Measurements on YAsO4 (I41/amd) find a volume of 12.40 Å³/atom (diffraction). zircon-type YAsO₄ (I4₁/amd) was studied in DFT-r2SCAN, where its volume per atom equals 13.1 Å3/atom. Experimentally, LiZnPO4 (Cc) has a volume of 12.02 Å³/atom (diffraction). alpha-LiZnPO₄ was studied in RPBE, where its volume per atom equals 13.1 Å3/atom.